DFT results

compound	space group	system	theory	average volume per atom [Å^3/atom]	measured
half-Heusler LuNiSb	F-43m	-	GGA-PBE	20.5	volume = 20.04 Å³/atom (diffraction)
CaMgGe (calcium magnesium germanide)	F-43m	(111) biaxial strain, ε = -1%	SevenNet-0 (machine-learned potential)	25.9	-
TaNbN2 (tantalum niobium nitride)	Pmm2	(001) biaxial strain, ε = +2%	GGA-PBE	11.3	-
CaMg2Sb2 (calcium magnesium antimonide)	P-3m1	(0001) biaxial strain, ε = -1.5%	GGA-PBEsol	27.3	unstrained CaMg2Sb2 (P-3m1): volume = 28.51 Å³/atom (diffraction)
CuPt-type GaInAs2	-	-	MACE-MPA-0 (machine-learned potential)	26.8	-
ZrTa4C5	C2/m	+1.2% biaxial strain in the (001) plane	PET-OMat-S (machine-learned potential)	11.7	-
SnZrS2Se2	P3m1	-	PBE+D3(BJ)	23.8	-
FeCoNi2Si8 (iron cobalt nickel silicide)	P4mm	-	GFN1-xTB (tight binding)	14.3	-
TiVSi4 (titanium vanadium silicide)	Amm2	(010) biaxial strain, ε = -2.4%	PET-OMat-S (machine-learned potential)	13.4	-
RuCo2NiSi8	R3m	-3% uniaxial strain along [1-100]	MACE-MPA-0 (machine-learned potential)	13.5	-
WMoS2Se2	Pm	-	r2SCAN+D3(BJ)	19.2	-
Ge5Sn	I-4m2	under uniaxial strain of -0.75% in the [001] direction	GGA-PBEsol	24.7	-
Fe5B2Si	I4/mcm	-	GGA-PBE	9.8	-
Cd5S4Se	Immm	-	MACE-MPA-0 (machine-learned potential)	21.4	-
intermetallic BaSrAl8	Cmmm	-	GGA-PBE	23.0	-
SnSi2CGe2	Imm2	under uniaxial strain of +1.6% in the [010] direction	PET-OMAD-S (machine-learned potential)	19.1	-
cubic CsSnBr3	Pm-3m	+2.4% biaxial strain in the (001) plane	GGA-PBEsol	40.3	-
GeSiCSn	Cm	(001) biaxial strain, ε = -3%	PET-MAD-S 1.6 (machine-learned potential)	17.6	-
HfSn3O8 (hafnium tin oxide)	Fmm2	under 3 GPa	PET-OMat-S+D3(BJ) (machine-learned potential)	28.3	-
intermetallic AuIn3	P4_2/mnm	-	SevenNet-0 (machine-learned potential)	27.0	-
intermetallic Au3Ag3In2	P-6m2	-	PET-OMat-S (machine-learned potential)	18.9	-
intermetallic BaCaPd4Bi4	I4/mmm	-	r²SCAN	26.6	-
GeSiO4	C2	under 12 GPa	rigid-ion Morse (force field)	12.4	-
Pt4Si3Ge	Pm	(001) biaxial strain, ε = +1.5%	PET-OMAD-S (machine-learned potential)	15.4	-
CsAgO (cesium silver oxide)	I4/mmm	initial symmetry I4/m	GGA-PBEsol	26.3	volume = 26.96 Å³/atom (diffraction)
SnCl4	P2/c	-	vdW-DF-cx	26.9	-
Cd2SeTe	R3m	-1.5% biaxial strain in the (0001) plane	vdW-DF2	35.7	-
InGaAlN3	Imm2	+2.4% biaxial strain in the (001) plane	GGA-PBEsol	12.5	-
Al2NP	R3m	(0001) biaxial strain, ε = -1.2%	PET-OMat-S+D3(BJ) (machine-learned potential)	14.5	-
InSc2AlSe6 (indium scandium aluminum selenide)	R3	-	MACE-MPA-0 (machine-learned potential)	24.0	-
calcite-type GaBO3	-	-	GGA-PBE	8.9	volume = 8.53 Å³/atom (100 K, diffraction)
Sr6PbSnO2 (strontium lead tin oxide)	P4/mmm	under uniaxial strain of -1% in the [100] direction	MACE-MPA-0+D3(BJ) (machine-learned potential)	26.6	-